| crystal | symmetry | system | functional | remark | result |
|---|---|---|---|---|---|
| NbAs2 | C2/m | - | r2SCAN meta-GGA | - | formation energy from the elements -0.61 eV/atom |
| MgAs2 | I4122 | - | r2SCAN meta-GGA | - | fixed-lattice temperature coefficient of the bandgap dE_g/dT around 300 K using r2SCAN phonons -0.369 meV/K |
| BN | F-43m | Zn on B's site | the study of a defect (r2SCAN, against HSE06's band edges) | - | E_form (mid-gap Fermi level, growth conditions favoring the defect) 4.62 eV |
| CuCd2GaTe4 | I-4 | (110) surface | r2SCAN+rVV10 | - | specific surface energy 0.66 J/m^2 |
| ErB2C2(101) surface | P4/mbm | - | r2SCAN meta-GGA | - | specific surface energy 1.97 J/m^2 |
| ZrPd2Cu(112) surface | I4/mmm | - | r2SCAN meta-GGA | - | vacuum work function 4.36 eV |
| Te4O9 | R-3 | (0001) surface | r2SCAN+D3 | - | IE (semilocal DFT) 6.88 eV; χ (semilocal DFT) 4.04 eV |
| Zr5Co4Ni | Cmcm | - | r2SCAN meta-GGA | - | magnetic moment per atom 0.00 μB per atom |
| CaSbS2Br(100) surface | Pnma | - | r2SCAN+rVV10 | - | specific surface energy 0.36 J/m^2 |
| dmitryivanovite (CaAl2O4) | - | interstitial carbon (C_{i}) | r2SCAN meta-GGA | - | change in total magnetization of the cell upon insertion of one C atom 0.00 Bohr magnetons |
| HfGe2O6 | C2/c | interstitial magnesium (Mg_{i}) | r2SCAN, against HSE06's band edges | - | donor level below the CBM 2.09 eV; deepest defect transition level, from the nearer of the VBM and CBM 2.09 eV |
| InGaAsP | R3m | - | a fit to the RPA's screening (on r2SCAN's bands) | - | screening wavenumber 1.20 Å⁻¹ |
| Sc2ZrCo | Cmcm | - | r2SCAN meta-GGA | - | cell volume per atom 20.1 Å³ per atom |
| Sr7Mn4O15(100) surface | P21/c | - | r2SCAN+U | with the H2O split | adsorption energy E_ads of H2O on a surface metal or metalloid cation -1.85 eV |
| PbInO2 | R-3m | - | DFT-LDA | - | mass density 9.15 g/cm^3; energy relative to competing phases 67 meV per atom; density of states at the Fermi energy 0.11 per eV per atom |
| Mn4Fe3Al | P4/mmm | - | r2SCAN meta-GGA | - | calculated energy band gap 0.00 eV |
| inverse spinel NiAl2O4 | Imma | - | HSE06 hybrid DFT | - | magnetic moment per atom 0.00 μB per atom |
| LuCuO2 | R-3m | - | r2SCAN meta-GGA | - | crystal elongation from the Wulff construction 1.53; equilibrium morphology flatness 1; largest {hkl} Wulff area fraction 83 %; average surface energy of the equilibrium crystal shape 0.938 J/m^2; formation energy E_f of 5 nm NPs -2.452 eV/atom; particle sphericity from the Wulff construction 0.84 |
| CaSiF6 | R-3 | - | PBEsol ΔSCF, scaled to measurement | - | predicted lowest Ce³⁺ 4f → 5d excitation energy 4.64 eV |
| Sc2Se2S(10-1) surface | C2/m | - | r2SCAN+rVV10 | - | specific surface energy 0.63 J/m^2 |
| NaNb6Se8 | P-3 | - | r2SCAN+rVV10 | - | formation energy from the elements -1.05 eV/atom |
| Tl4GeI6 | P4/mnc | - | r2SCAN+rVV10 | - | formation energy from the elements -0.62 eV/atom |
| Mo2RuB2 | P4/mnc | - | r2SCAN meta-GGA | - | mass density 9.51 g/cm^3; energy relative to competing phases 27 meV per atom; cohesive energy (E_coh) 6.38 eV/atom; density of states at the Fermi energy 0.31 per eV per atom |
| GaRuO4(010) surface | Cmmm | - | r2SCAN meta-GGA | - | vacuum work function 7.01 eV |
| Bi4ZrSi5O18 | Pm | - | HSE06 hybrid DFT | - | magnetic moment per atom 0.00 μB per atom |
| RbK2ScV2O8(0001) surface | P-3m1 | - | r2SCAN meta-GGA | - | VBM depth below vacuum 6.05 eV |
| CaZn2P2 | P-3m1 | - | r2SCAN meta-GGA | - | formation energy E_f of the most favorable swap defect between two different elements 3.11 eV |
| Ca16Sn15AsO48 | P-1 | - | r2SCAN meta-GGA | - | calculated energy band gap 0.31 eV |
| Ta8Zn(210) surface | I4/mmm | - | r2SCAN meta-GGA | - | specific surface energy 2.59 J/m^2 |
| BiSbTe3 | R3m | - | rev-vdW-DF2 | - | formation energy from the elements -0.16 eV/atom |
| Fe2Ni5Ga(113) surface | P4/mmm | - | r2SCAN meta-GGA | - | vacuum work function 4.71 eV |
| CaPbTe2(100) surface | I41/amd | - | r2SCAN+rVV10 | - | specific surface energy 0.37 J/m^2 |